Computed values

DFT (PBEsol) gives InGaAlN3 [Cmc21] (+1% biaxial strain in the (010) plane) a strain energy of 2.327 meV/atom and an average of the two in-plane principal stresses (tension taken as positive) of 3.136 GPa.

rev-vdW-DF2 predicts that monoclinic ordered GeS0.25Se0.75 [Pm] (under biaxial strain of -1% in the (001) plane) has a strain energy of 1.581 meV/atom and an average of the two in-plane principal stresses (tension taken as positive) of -1.044 GPa.

Tersoff (force field) predicts that trigonal ordered Si0.5Ge0.5 [P3m1] ([1-100] axis strained uniaxially by -0.5%) has an average volume per atom of 21 Å³/atom.

DFT (PBEsol) predicts that marcasite-type RuSb2 [Pnnm] (-1% biaxial strain in the (001) plane) has a softest optical mode frequency at q = 0 (negative if unstable) of 88.74 1/cm.

SevenNet-0 (machine-learned potential) gives rhombohedral CuMo3 [R-3m] a single-crystal elastic constant C11 of 289.3 GPa, a single-crystal elastic constant C12 of 278.1 GPa, a single-crystal elastic constant C13 of 173.2 GPa, a single-crystal elastic constant C33 of 331.7 GPa and a single-crystal elastic constant C44 of 27.02 GPa.

LAK predicts that tetragonal ScSi2NbO8 [I-4m2] (under biaxial strain of -1.2% in the (110) plane) has an electron effective mass m* of 2.09 m₀.

DFT (PBEsol) predicts that tetragonal CrZrHfN3 [I4mm] has a formation energy of -1.5 eV/atom.

HSE06 hybrid DFT gives trigonal HfSiC2 [P3m1] ((11-20) in-plane biaxial strain of -1.5%, no out-of-plane cell relaxation) a calculated E_gap of 1.5 eV.

DFT (PBE) gives Li2CuW2O8 [P-1] (+3% uniaxial strain along [100]) a magnetization M of 0.1 μB/atom.

As measured, MnS2 (Pa-3) has a density of 3.463 g/cm³ (specific gravity relative to water). DFT (PBEsol) gives cubic MnS2 [Fd-3m] (treated as non-magnetic) a lattice constant a of 8.917 angstrom, a density ρ of 4.461 g/cm³ and an avg. NN distance r_NN of 2.252 angstrom.

PET-MAD-S 1.6 (machine-learned potential) gives trigonal AuCuGe2 [P-3m1] an average volume per atom of 17 Å³/atom.

DFT (PBE) predicts that tetragonal YGa3Te4 [I422] has a formation energy of -0.5 eV/atom.

LAK predicts that Nb3W2Mo [P3m1] (+1.6% uniaxial strain along [11-20], other dimensions held) has a DOS near E_F (about ±0.2 eV) of 0.732 states/eV per atom.

When CdHgO2 (C2/m) is measured, the volume is 15.04 Å³/atom (diffraction). DFT (PBE) gives CdHgO2 [P4/mmm] an average volume per atom of 14 Å³/atom.

DFT (PBEsol) gives CoNiAl3 [R3m] (-1% biaxial strain in the (0001) plane) a lattice constant a of 2.700 angstrom, a lattice parameter c of 31.25 angstrom, a density ρ of 5.014 g/cm³, an avg. NN distance r_NN of 2.489 angstrom, a minimum first-shell distance around Co of 2.436 angstrom and a largest Co–ligand distance in the first coordination shell of 2.700 angstrom.

r2SCAN+rVV10 gives monoclinic ordered Sc0.8In0.2N [C2/m] an electron effective mass m* of 0.42 m₀.

Experiment gives NbN (hexagonal epsilon-NbN, P63/mmc) a Poisson's ratio of 0.272 (ceramic, 300 K, ultrasonic interferometry), a longitudinal speed of sound of 8.77 km/s (ceramic, 300 K, ultrasonic interferometry), a transverse speed of sound of 4.91 km/s (ceramic, 300 K, ultrasonic interferometry) and a Debye temperature of 738 K (ceramic, 300 K, from elastic constants, ultrasonic interferometry). DFT (PBE) predicts that tetragonal NbN [I4_1md] has a single-crystal elastic constant C33 of 610.6 GPa, a single-crystal elastic constant C44 of 211.2 GPa, a Poisson's ratio (Hill) of 0.203, a speed of sound (longitudinal, polycrystalline) of 8.771 km s⁻¹, a polycrystalline transverse sound velocity of 5.357 km s⁻¹ and a Debye temperature derived from elastic moduli of 793.4 K.

HSE06@PBE gives trigonal ordered Mg0.25Cd0.5Zn0.25S [P3m1] ([1-100] axis strained uniaxially by +2%) a calculated E_gap of 2.4 eV.

DFT (PBEsol) gives cubic CoNiSi [F-43m] an average volume per atom of 12 Å³/atom.

r2SCAN meta-GGA predicts that monoclinic ordered W0.8Mo0.2C [Cm] (pressurized to 10 GPa) has a DOS near E_F (about ±0.2 eV) of 0.145 states/eV per atom.

DFT-LDA predicts that a nanosheet of BaIn2Te4 has an E_vac − E_CBM of 5.2 eV.

WC gives trigonal CdBe2N2 [P-3m1] (at the lattice parameters of MgBe2N2) an electron effective mass m* of 0.47 m₀.

MACE-MPA-0 (machine-learned potential) gives hexagonal Na2Pt [P6_3/mmc] ((10-10) in-plane biaxial strain of +1.5%, no out-of-plane cell relaxation) (remark: without LO-TO splitting) a highest phonon wavenumber at q = 0 (without LO–TO splitting) of 211 1/cm.

RPBE+D3 predicts that cubic Ca3PbSe [Pm-3m] (pressurized to 1 GPa) (remark: doubtful: differences from other cells or methods may come from unequal k-meshes, smearings or other settings) has a bulk elastic modulus of 36 GPa.

DFT (PBE) gives Fe2RuPd2Ni3 [Pmm2] (-1.5% biaxial strain in the (010) plane) a DOS near E_F (about ±0.2 eV) of 1.081 states/eV per atom, a spin polarization near the Fermi level of -8.70 %, a largest atomic spin magnetic moment of 3.011 Bohr magnetons, a strain energy of 5.099 meV/atom and an average of the two in-plane principal stresses (tension taken as positive) of -4.141 GPa.

DFT (PBE) gives cubic TaMo [Pm-3m] a formation energy of -0.2 eV/atom.

r2SCAN meta-GGA predicts that rhombohedral Zn3InAlO6 [R3m] (under biaxial strain of -0.5% in the (0001) plane) has a lattice constant a of 3.236 angstrom, a density ρ of 5.738 g/cm³, an avg. NN distance r_NN of 1.952 angstrom, a minimum first-shell distance around O of 1.868 angstrom, a largest O–ligand distance in the first coordination shell of 2.177 angstrom and a strain perpendicular to the (0001) plane of 0.410 %.

SevenNet-0 (machine-learned potential) gives Cd2Be2ZnTe5 [R3m] a Hill-averaged shear modulus G_H of 13.61 GPa, a polycrystalline Young's modulus (Hill) of 37.01 GPa, a single-crystal elastic constant C11 of 64.70 GPa, a single-crystal elastic constant C12 of 34.22 GPa, a single-crystal elastic constant C13 of 30.74 GPa and a single-crystal elastic constant C33 of 73.98 GPa.

SevenNet-0 (machine-learned potential) gives monoclinic PbSiGe [Cm] (remark: doubtful: it relaxed to a cell whose proportions differ from the given one's by over 8%) a Hill-averaged shear modulus G_H of 7.77 GPa and a polycrystalline Young's modulus (Hill) of 22.00 GPa.

DFT (PBE) predicts that monoclinic CrB3P [P2_1/c] has a largest atomic spin magnetic moment of 0.000 Bohr magnetons.

DFT (PBEsol) gives Sb2S2Te [I4/mmm] (at 2 GPa) a softest optical mode frequency at q = 0 (negative if unstable) of -53.90 1/cm.

In experiments on unstrained KF (rock salt, Fm-3m), the band gap is 10.8 eV (mostly low-temperature values). HSE06@PBE predicts that cubic KF [Fm-3m] ([111] axis strained uniaxially by +1%) has a calculated E_gap of 8.4 eV.